DFT results

Compound & Symmetry & Case & Method & Remark & Result & measured \\
\hline
AgMgInSe3 & C2221 & - & r2SCAN+rVV10 & - & bulk elastic modulus 52 GPa & - \\
(0001) rhombohedral In$_{3}$Te$_{2}$ surface & No. 166 & - & r2SCAN & - & work function Φ 4.79 eV & - \\
(010) gamma-lithium tetrathiophosphate surface & - & - & r2SCAN+rVV10 & - & surface formation energy 0.36 J/m^2 & - \\
(001) Ruddlesden-Popper Sr$_{2}$CoO$_{4}$ surface & - & - & r2SCAN & - & surface formation energy 0.63 J/m^2 & - \\
orthorhombic lanthanum tritelluride (LaTe$_{3}$) & No. 63 & - & r2SCAN & - & cell volume per atom 33.3 Å3/atom & - \\
orthorhombic ZrSe$_{5}$ & No. 63 & - & rev-vdW-DF2 & - & heat of formation -0.71 eV per atom & - \\
La4Cu & C2/m & - & r2SCAN & - & magnetization M 0.00 Bohr magnetons per atom & - \\
orthorhombic trilithium vanadate (Li$_{3}$VO$_{4}$) & No. 31 & - & r2SCAN+rVV10 & - & cell volume per atom 10.3 Å3/atom & volume = 10.65 Å³/atom (diffraction) \\
trigonal tungsten hexaazide (W(N$_{3}$)$_{6}$) & No. 147 & - & HSE06+D3 & - & cell volume per atom 15.1 Å3/atom & - \\
FeCr2S4 & C2/m & - & r2SCAN & - & mass per unit volume 4.06 g/cc; ΔE vs. competing phases 30 meV/atom; crystal binding energy relative to isolated atoms 4.25 eV per atom & FeCr2S4 (daubréelite, Fd-3m): density = 3.866 g/cm³ (X-ray density) \\
(001) triclinic Cu$_{5}$Au$_{4}$Al surface & No. 2 & - & r2SCAN & - & work function Φ 4.67 eV & - \\
Ca4HfN4 & P-1 & element: N, site: N4 & BSE on r2SCAN & - & E$_{CBM}$ − E$_{peak}$ for the first N K-edge XANES peak (BSE) -0.9 eV; N K-edge XLD 2.51 Mb & - \\
orthorhombic CdAlSbS & No. 31 & - & r2SCAN+rVV10 & - & mass per unit volume 4.54 g/cc; ΔE vs. competing phases 37 meV/atom; crystal binding energy relative to isolated atoms 3.29 eV per atom & - \\
In8Sb7As & F-43m & temperature: 300, grain: 20 & Boltzmann equation in PET-MAD, on a structure that the potential relaxed and DFT didn't & - & mean phonon thermal conductivity κ$_{ph}$ at 300 K from the Peierls-Boltzmann equation with a learned interatomic potential 12.22 W/(m·K); BTE-calculated κ$_{latt}$ in the direction of easiest heat flow at 300 K (ML interatomic potential) 12.22 W/(m·K); lowest principal lattice thermal conductivity (LTC) at 300 K from a phonon BTE calculation with a machine learning potential (MLP) 12.22 W/(m·K); highest-to-lowest directional ratio of lattice thermal conductivity κ$_{l}$ at 300 K obtained by solving the BTE with a machine learning potential (MLP) 1.00; average isotopically pure lattice thermal conductivity at 300 K (BTE, machine-learning potential) 12.27 W/(m·K); mean ratio of phonon linewidth to phonon frequency at 300 K from the Boltzmann equation with MLIP force constants 1.00 % & - \\
Ni3Pt4Ga & I4/mmm & - & r2SCAN & - & magnetization M 0.42 Bohr magnetons per atom & - \\
LaMg4Cu & P-62m & - & revTPSS & - & heat of formation -0.10 eV per atom & - \\
rhombohedral NdW$_{6}$Se$_{8}$ & No. 148 & - & r2SCAN+rVV10 & 4f moments left out & magnetization M 0.00 Bohr magnetons per atom & - \\
(001) orthorhombic MgCr$_{2}$Nb$_{2}$S$_{8}$ surface & No. 44 & - & r2SCAN & may be polar & surface formation energy 0.41 J/m^2 & - \\
tetragonal Sr$_{2}$Ca$_{2}$Sb$_{2}$O & No. 139 & - & r2SCAN & - & shear elastic modulus 35 GPa; elastic modulus (E) 85 GPa & - \\
(110) tetragonal Pb$_{2}$PtO$_{4}$ surface & No. 135 & - & r2SCAN & - & ionization potential (IP) 3.63 eV & - \\
rhombohedral strontium orthoborate (Sr$_{3}$(BO$_{3}$)$_{2}$) & No. 167 & - & r2SCAN & - & r2SCAN-BTE phonon thermal conductivity at 300 K, maximised over all directions 1.32 W/(m·K) & - \\
Bi10Te3 & R-3m & - & Boltzmann equation in r2SCAN+rVV10 & without scattering by electrons; metallic, and in good metals electrons carry most of the heat; the lattice part leaves out scattering by electrons, so may be too high & Tr(κ$_{L}$)/3 at 300 K from DFT (r2SCAN) and the Boltzmann transport equation 1.56 W/(m·K) & - \\
chalcopyrite copper aluminium disulphide & - & - & an optimally tuned hybrid with spin-orbit coupling & - & calculated electronic band gap 3.55 eV & band gap = 3.49 eV (chalcopyrite, 300 K, direct, electroreflectance) \\
monoclinic SrGaTaO$_{5}$ & No. 15 & temperature: 300 & HSE06 & - & highest principal lattice thermal conductivity at 300 K from the Peierls–Boltzmann equation with the HSE06 hybrid functional 5.88 W/(m·K); average lattice thermal conductivity without isotope scattering at 300 K from the Boltzmann transport equation using HSE06 4.57 W/(m·K); 4ph share of the total scattering rate of heat-carrying phonons at 300 K (HSE06 phonon BTE) 7.7 %; Λ$_{50}$ at 300 K (phonon BTE, HSE06) 26.7 nm; a-axis lattice thermal conductivity at 300 K (BTE, HSE06) 4.70 W/(m·K); HSE06 phonon thermal conductivity in the b direction at 300 K from Boltzmann transport theory 3.65 W/(m·K) & - \\